Calculated properties

NiTe (R3̄m); the RPA on formation and cohesion (on PBEsol's orbitals); energy of formation from the elements within the RPA -0.16 eV per atom; vs lab value: NiTe (NiAs type, P63/mmc): formation enthalpy -8.52 kcal/mol (298 K)
YPt2Si (Cmcm); the RPA on formation and cohesion (on PBEsol's orbitals); energy of formation from the elements within the RPA -1.19 eV per atom
alpha-quartz SiO₂ (P3₂21); the RPA on formation and cohesion (on PBEsol's orbitals); energy of formation from the elements within the RPA -3.00 eV per atom; atomisation energy per atom within the random phase approximation (RPA) 6.04 eV per atom; vs lab value: formation enthalpy -910.6 kJ/mol (298.15 K, CODATA key value), cohesive energy 1851 kJ/mol (quartz, 0 K)
B2 OsTi; the RPA on formation and cohesion (on PBEsol's orbitals) (remark: from hcp Ti); energy of formation from the elements within the RPA -0.71 eV per atom
SnCuPd₂ (P4/mmm); the RPA on formation and cohesion (on PBEsol's orbitals) (remark: from white Sn); energy of formation from the elements within the RPA -0.45 eV per atom
SnSrN₂ (R3̄m); the RPA on formation and cohesion (on PBE's orbitals); energy of formation from the elements within the RPA -0.38 eV per atom; atomisation energy per atom within the random phase approximation (RPA) 3.94 eV per atom
AlRh₂Sc (Fm3̄m); the RPA on formation and cohesion (on PBE's orbitals); energy of formation from the elements within the RPA -1.11 eV per atom; atomisation energy per atom within the random phase approximation (RPA) 5.56 eV per atom
SnCsAs (C2/m); the RPA on formation and cohesion (on PBEsol's orbitals) (remark: from white Sn); energy of formation from the elements within the RPA -0.48 eV per atom